First-principles data

trigonal CoC [P-3m1]; r2SCAN+rVV10; volume: 9.0 Å3/atom
rhombohedral Y$_{2}$SnBi [R-3m]; r2SCAN; volume: 30.8 Å3/atom
Y3MoN5 [C2/m]; r2SCAN; volume: 14.8 Å3/atom
orthorhombic K$_{3}$SrF$_{5}$ [Cmc2$_{1}$]; r2SCAN+rVV10; volume: 16.7 Å3/atom
tetragonal InAlBi$_{2}$ [I-42d]; r2SCAN+rVV10; volume: 34.7 Å3/atom
Rb3PdO2 [P41212]; r2SCAN; volume: 24.8 Å3/atom
Ni2FeCrO5 [C2/m]; r2SCAN+U; volume: 10.1 Å3/atom
triclinic V$_{12}$O$_{29}$ [P1]; r2SCAN; volume: 11.7 Å3/atom
orthorhombic Sr$_{2}$YAlO$_{5}$ [Pbcn]; r2SCAN; volume: 15.3 Å3/atom
Mn2RuP3 [Pnma]; r2SCAN; volume: 12.9 Å3/atom
monoclinic Co$_{2}$Au$_{2}$Se$_{5}$ [C2/m]; r2SCAN+rVV10; volume: 23.1 Å3/atom
Sn2WO7 [P21]; r2SCAN+rVV10; volume: 11.9 Å3/atom
triclinic Ag$_{2}$ZnRuO$_{4}$ [P-1]; r2SCAN; volume: 12.5 Å3/atom
Rb2AgNbS4 [Fddd]; HSEsol; volume: 29.2 Å3/atom [measured: volume 29.60 Å³/atom (diffraction)]
rhombohedral Be$_{4}$MnO$_{5}$ [R3m]; r2SCAN+U; volume: 7.8 Å3/atom
tetragonal MnAl$_{2}$ [P4/mmm]; r2SCAN; volume: 16.4 Å3/atom
tetragonal GaRuO$_{4}$ [I4$_{1}$md]; r2SCAN; volume: 10.3 Å3/atom
triclinic Nb$_{3}$Ag$_{5}$ [P-1]; r2SCAN; volume: 17.6 Å3/atom
K2RuNb3O11 [P1]; r2SCAN; volume: 12.4 Å3/atom
trigonal Tl$_{2}$WO$_{6}$ [P321]; B3LYP; volume: 13.7 Å3/atom
cubic K$_{3}$SbTe$_{4}$ [I-43m]; r2SCAN+rVV10; volume: 37.6 Å3/atom
orthorhombic YFeC [Pnma]; r2SCAN; volume: 14.8 Å3/atom
La2TiAu4O2 [Pnma]; r2SCAN+rVV10; volume: 19.4 Å3/atom
monoclinic CuFeRu$_{2}$O$_{6}$ [C2/m]; r2SCAN+U; volume: 11.0 Å3/atom